compound & symmetry & case & theory & remark & result & measured \\
\hline
PtCuSn2 & P-3m1 & (11-20) face, 6.2-Å-thick slab & GGA-PBEsol & - & surface formation energy 1.13 J/m^2 & - \\
orthorhombic GeS & Pnma & sheet, 2 monolayers & revPBE & - & E_vac − E_VBM 4.82 eV & GeS (orthorhombic (GeS-type, Pnma)): ionisation energy = 5.7 eV (photoemission) \\
Sn5ZnO6 & Pmm2 & sheet, layer number N = 1 & r2SCAN+rVV10 & doubtful & E_vac − E_VBM 5.38 eV & - \\
InGaSe2 & R3m & Cd substituting for Ga, 1 in 7 & PBE+D3(BJ) & - & substitution energy 0.64 eV & - \\